Computed values

| Crystal | Symmetry | Case | Theory | Remark | Result | measured |
|---|---|---|---|---|---|---|
| B1 Li1 Te2 | No. 160 | - | DFT (r2SCAN) | - | density of states within about 0.2 eV of the Fermi level 0.220 states/eV per atom; mean Fermi velocity 3.105 10⁵ m/s | - |
| MnSe2 | Fd-3m | - | DFT-PBE | - | calculated band gap 0.00 eV | - |
| C2 Si1 Ti1 | No. 156 | - | DFT-PBE | - | shear modulus (Hill average) 79.84 GPa; Young's modulus (Hill average) 208.0 GPa; elastic constant C11 332.9 GPa; elastic constant C12 117.1 GPa; elastic constant C13 123.9 GPa | - |
| O6 Sb1 Sr2 V1 | No. 6 | [100] axis strained uniaxially by +1% | DFT-PBE | - | lattice constant a 3.922 Å; lattice constant b 6.135 Å; lattice constant c 7.067 Å; density 4.507 g/cm³; mean distance to the nearest neighbour 1.997 Å; shortest distance from Sr to its first shell of neighbours 2.540 Å | - |
| Al2 Ga1 N3 | No. 8 | - | PBEsol+D3 | - | calculated band gap 3.36 eV | Al2 Ga1 N3 (alloy, P63mc): band gap 4.87 eV (film, optical transmittance and reflectance) |
| LaYAl2O6 | Imm2 | - | DFT (LDA) | - | energy of formation -3.77 eV/atom | - |
| Mg2Zn3O5 | C2/m | +1.5% shear strain between [010] and [100] | DFT-PBE | doubtful | hole mass (harmonic mean over directions) 1.095 m_e | - |
| TaW7 | P2/m | - | DFT-PBEsol | - | energy of formation -0.05 eV/atom | - |
| C2 Mo1 Zr1 | No. 156 | - | DFT (LDA) | - | density of states within about 0.2 eV of the Fermi level 0.472 states/eV per atom | - |
| Ga1 In1 N2 | No. 115 | - | PET-OMat-S (machine-learned potential) | - | lowest optical phonon at the zone centre (negative if imaginary) 145.9 cm⁻¹ | - |
| Cd3F2Br2Cl2 | Fmmm | -0.5% uniaxial strain along [001] | HSE06@PBE | - | calculated band gap 3.32 eV | - |
| Ba1 Nb3 O9 Sr2 | No. 164 | - | DFT (r2SCAN) | - | density 6.086 g/cm³; mean distance to the nearest neighbour 2.191 Å; lattice constant a 5.743 Å; lattice constant c 7.024 Å; mean distance from the Nb site to its 6 nearest neighbours 2.030 Å | - |
| O6 Pb2 Ti1 Zr1 | No. 87 | +2.4% biaxial (001) strain at constant perpendicular cell length | MACE-MPA-0 (machine-learned potential) | - | energy relative to the unstrained cell 16.15 meV/atom; mean in-plane stress, positive in tension 7.514 GPa | - |
| As2 Cd4 Se1 | No. 187 | - | DFT-PBEsol | - | energy of formation -0.09 eV/atom | - |
| As1 B1 N1 P1 | No. 156 | - | revPBE+D3(BJ) | - | density of states within about 0.2 eV of the Fermi level 0.351 states/eV per atom; mean Fermi velocity 4.237 10⁵ m/s | - |
| Al2 N1 P1 | No. 160 | +1.2% biaxial strain parallel to (0001) | PET-OMat-S+D3(BJ) (machine-learned potential) | - | energy relative to the unstrained cell 2.631 meV/atom; mean in-plane stress, positive in tension 2.388 GPa | - |
| K1 La1 O6 Ti2 | No. 123 | +2.4% biaxial strain parallel to (001) | DFT (LDA) | - | calculated smallest direct gap 1.887 eV | - |
| cubic PbTiO$_3$ | - | - | hybrid DFT (HSE06) | - | calculated smallest direct gap 2.782 eV | - |
| InAlO3 | R3c | - | MACE-MPA-0 (machine-learned potential) | without LO-TO splitting | top optical phonon 650 cm-1 | - |
| Bi1 Se4 Ta1 | No. 141 | - | DFT (r2SCAN) | doubtful: it includes the strain energy of another functional's geometry | energy relative to the Cmmm structure -62.68 meV/atom | - |
| ZrPtSe4 | P-3m1 | -0.8% biaxial strain in the (0001) plane | PBE+D3(BJ) | - | density of states within about 0.2 eV of the Fermi level 0.176 states/eV per atom; energy relative to the unstrained cell 1.451 meV/atom; mean in-plane stress, positive in tension -1.280 GPa | - |
| Ag1 Br3 Cl3 Cs2 In1 | No. 65 | - | PET-OMAD-S (machine-learned potential) | - | transverse speed of sound in a polycrystal 1.527 km/s; elastic Debye temperature 161.9 K | - |
| C2 Ge1 Si3 | No. 119 | - | DFT-PBEsol | - | lattice constant a 3.261 Å; lattice constant c 14.80 Å; density 3.817 g/cm³; mean distance to the nearest neighbour 1.989 Å; shortest distance from Ge to its first shell of neighbours 2.317 Å; longest distance from Ge to its first shell of neighbours 2.317 Å | - |
| O4 Ru1 Ta1 | No. 65 | - | DFT (r2SCAN) | doubtful: it includes the strain energy of another functional's geometry | energy of formation -2.16 eV/atom | - |